molybdenum triselenide (MoSe₃) (P4/ncc, no. 130) by HSEsol (remark: doubtful: the step to a band edge, which was taken from another method's bands, may not hold here) -> computed bandgap energy 0.7 eV
rutile germania (P4₂/mnm, no. 136), (001)-oriented surface, 8.7 Å film by r²SCAN+rVV10 -> computed bandgap energy 0.9 eV; vs experiment: bulk GeO2 (rutile, P42/mnm): band gap = 4.6 eV
GaAlNP (Cm, no. 8), (010)-oriented surface, 7.0 Å film by HSE06@PBE -> computed bandgap energy 1.8 eV
Hf2ZrSe6 (C2/m) by DFT-LDA (remark: doubtful: the gap is so narrow that the bands may be crossed or inverted) -> computed bandgap energy 0.1 eV
Pb₂SeS (P4/mmm, no. 123), (110)-oriented surface, 9.2 Å film by DFT-LDA -> computed bandgap energy 0.6 eV; vs experiment: bulk PbS0.5Se0.5 (alloy, Fm-3m): band gap = 0.33 eV (300 K)
Al₆P₄SbAs (Cm, no. 8), (010)-oriented surface, 17.9 Å film by PBE0@PBE -> computed bandgap energy 1.8 eV
W₃MoS₆Se₂ (Cm, no. 8), freestanding sheet, 2 layers by PBE+D3(BJ) -> computed bandgap energy 1.1 eV
KRb₃Ni₂O₄ (Amm2, no. 38) by HSE -> computed bandgap energy 3.8 eV
CuPt-ordered GaAlAs₂ (R3m, no. 160), (11-20)-oriented surface, 10.1 Å film by HSE06@PBE -> computed bandgap energy 1.4 eV
HfSiC₂ (R3m, no. 160), (11-20)-oriented surface, 6.6 Å film by HSE06@PBE -> computed bandgap energy 1.6 eV
CaMnSn (P4/nmm, no. 129), (100)-oriented surface, 6.7 Å film by r²SCAN (remark: not the ground state) -> computed bandgap energy 0.0 eV
sudburyite (palladium antimonide), (11-20)-oriented surface, 4.1 Å film by DFT-LDA -> computed bandgap energy 0.0 eV; vs experiment: bulk PdSb (B8_1, P63/mmc): band gap = 0 eV (a metal, no gap)
Pd₃Li (Pm-3m, no. 221), (111)-oriented surface, 9.0 Å film by DFT-LDA -> computed bandgap energy 0.0 eV
gallium(III) telluride (Ga₂Te₃) (R-3m, no. 166), (11-20)-oriented surface, 8.1 Å film by RPBE -> computed bandgap energy 0.8 eV; vs experiment: bulk Ga2Te3 (F-43m): band gap = 1.3 eV
MgGeN2 (R-3m), (10-10) surface, 5.1 Å film by GGA-PBEsol -> computed bandgap energy 0.0 eV; vs experiment: MgGeN2 (Pna21): band gap = 4.28 eV (film, optical transmittance)
MoAsBr (R3m, no. 160) by HSE06@PBE -> computed bandgap energy 0.9 eV
rutile MgF2 (P42/mnm) by GGA-PBE -> computed bandgap energy 7.1 eV; vs experiment: band gap = 12.2 eV
Ga₄TeSeS₂, freestanding sheet by vdW-DF -> computed bandgap energy 1.7 eV
rock salt zirconium nitride, (110)-oriented surface, 11.4 Å film by rev-vdW-DF2 -> computed bandgap energy 0.0 eV; vs experiment: bulk ZrN (Fm-3m): band gap = 0 eV (a metal, no gap)
MgZnIn₄O₈ (F-43m, no. 216) by r²SCAN -> computed bandgap energy 2.2 eV
rhodium(III) sulfide (Rh₂S₃), (0001)-oriented slab, about 8 Å thick, with In for the outermost Rh by HSE06@PBE -> computed bandgap energy 2.0 eV
ZrGeSi₄N₈ (Pm, no. 6) by r²SCAN0 -> computed bandgap energy 5.0 eV
LiSbTe₂ (P-3m1, no. 164), (11-20)-oriented surface, 8.5 Å film by HSE06@PBE -> computed bandgap energy 1.0 eV
La₂OSe₂ (Pnma, no. 62) by GGA-PBE -> computed bandgap energy 1.7 eV